Computed values

| compound | space group | case | functional | remark | computed minimum vertical band gap [eV] | experiment |
|---|---|---|---|---|---|---|
| HfPt2SSe5 | - | 2D sheet, uniaxially strained by +1% along a shortest lattice vector | HSE06@PBE | - | 1.845 | - |
| SiCO4 | Cmmm | - | PBEsol+D3(BJ)-ATM | - | 2.313 | - |
| Ga3Al3P4As2 | Pmm2 | -1% uniaxial strain along [010] | HSE06@PBE | - | 2.239 | - |
| W4S5Te3 | Pm | - | DFT-LDA | - | 0.500 | - |
| ordered Si0.5Ge0.5 | Ama2 | +2% axial strain in the [010] direction | GFN1-xTB (tight binding) | doubtful: the gap is so narrow that the bands may be crossed or inverted | 0.281 | - |
| Mg2SiO4 | Fd-3m | - | HSE06@PBE | - | 7.065 | Mg2SiO4 (Pnma): optical gap = 8.4 eV (optical absorption and reflectivity) |
| Pb2TiSnO6 (lead titanium tin oxide) | Pmm2 | - | GW (G0W0 from PBE) | - | 3.349 | - |
| TiSO5 | Pnma | - | DFT (PBEsol) | - | 2.160 | - |
| In2S3 (indium sulfide) | R-3m | using the Sb2S3 cell parameters | HSE06@PBE | - | 1.786 | unstrained In2S3 (β, I41/amd): smallest direct gap = 2.03 eV (300 K, optical) |
| zinc-blende GaAs | F-43m | -1.5% equibiaxial strain in (001) | hybrid DFT (HSE06) | - | 1.121 | unstrained GaAs (F-43m): band gap = 1.42 eV (300 K, bulk) |
| θ-Al2O3 | C2/m | -3% equibiaxial strain in (001) | DFT (PBE) | - | 5.316 | unstrained Al2O3 (R-3c): band gap = 8.8 eV |
| SrCaPI | Pmm2 | external pressure of 4.5 GPa | hybrid DFT (HSE06) | - | 1.898 | - |
| Mo2Se3Te | P3m1 | +0.75% uniaxial strain along [0001] | HSE06@PBE | - | 1.702 | Mo2Se3Te (alloy, P63/mmc): optical gap = 1.42 eV (1 layer, photoluminescence peak) |
| K2CdHgCl6 (potassium cadmium mercury chloride) | P4/mmm | external pressure of 4.5 GPa | DFT (PBE) | - | 2.091 | - |
| In2ScAlN4 | I-4 | on the lattice of In2GaAlN4 | DFT (r2SCAN) | - | 2.532 | - |
| ordered Zr0.5Hf0.5O2 | P-4m2 | - | DFT (PBE) | - | 4.337 | - |
| β-quartz GeO2 | P6_222 | - | HSE06@PBE | - | 5.314 | GeO2 (rutile, P42/mnm): band gap = 4.68 eV (10 K, optical absorption) |
| ordered Cd0.5Zn0.5Te | R3m | - | DFT (PBEsol) | - | 0.739 | - |
| YScAlN3 (yttrium scandium aluminum nitride) | Imm2 | external pressure of 8 GPa | SCAN | - | 1.414 | - |
| HfPtS2Se2 | Pm | - | PBE+D3(BJ) | - | 0.727 | - |
| Rb2GeSe3 | C2/m | uniaxial strain ∥ [001]: -2.4%, transverse dimensions constant | DFT-LDA | - | 1.365 | - |
| moschelite (HgI) | I4/mmm | - | HSE06@PBE | - | 2.577 | - |
| Ca2MgZn3O6 (calcium magnesium zinc oxide) | R3 | -2% equibiaxial strain in (0001) | DFT (PBEsol) | - | 1.684 | - |
| ordered In0.5Al0.5N | R-3m | -0.5% equibiaxial strain in (0001) | WC | - | 2.249 | In0.5Al0.5N (alloy, wurtzite, P63mc): optical gap = 2.56 eV (film, sputtered on sapphire, degenerate n-type 10^20-10^21 cm-3, Burstein-Moss shifted) |